Lattice constant c, by material and method

NiAs-type TiSb: lab: 6.306 Å (NiAs type); 6.29 Å (B8); 6.284 Å (NiAs type, 298 K); 6.264 Å (B8_1) | calculated: DFT (PBE) 6.222 Å; DFT (PBEsol) 6.21 Å; r2SCAN meta-GGA 6.166 Å
MgBaSi (P4/nmm): lab: 7.87 Å (anti-PbFCl type) | calculated: DFT (PBEsol) 7.753 Å; r2SCAN meta-GGA 7.856 Å
MgCrF6 (R-3): lab: 13.143 Å (diffraction) | calculated: DFT (PBEsol) 13.17 Å; r2SCAN meta-GGA 13.2 Å
defect chalcopyrite ZnGa2Se4 (I-4): lab: 10.99 Å (defect chalcopyrite, 298 K, structure uncertain) | calculated: LAK 11.08 Å; OFR2 10.86 Å; vdW-DF-cx 10.89 Å; revPBE+D3 10.84 Å; PBE0 10.93 Å; DFT (PBEsol) 10.87 Å; DFT-LDA 10.75 Å; HSE06 hybrid DFT 10.96 Å
Ba2Fe2OSe2F2 (I4/mmm): lab: 19.522 Å (293 K, X-ray diffraction) | calculated: r2SCAN meta-GGA 19.73 Å; DFT (PBEsol) 19.5 Å
NdPt2Ge2 (I4/mmm): lab: 9.865 Å (CeAl2Ga2 type) | calculated: DFT (PBEsol) 10.24 Å
Gd2CCl (R-3m): lab: 20.308 Å | calculated: DFT (PBEsol) 20.04 Å
Eu4Ti3O10 (I4/mmm): lab: 28.1 Å (Sr4Ti3O10 type) | calculated: PBE+U 28.27 Å